DFT results

formula  symmetry  system  method  theoretical Eg (direct) [eV]  experimental value
In3PAs2  I-4m2, No. 119  -  HSE  0.741  In3PAs2 (alloy, F-43m): band gap = 0.7 eV (0 K, transmission edge and photoluminescence)
HfSSe  P3m1  +4.5% shear strain between [1-100] and [11-20]  PBE+D3(BJ)  1.227  -